Experimentally, MoPr2Te4O14 (P-1) has a volume of 16.03 Å³/atom (293 K, diffraction).
Task: estimate the r2SCAN meta-GGA result for MoPr₂Te₄O₁₄ (P1̄, no. 2).
Answer: atomic volume 16.3 Å3/atom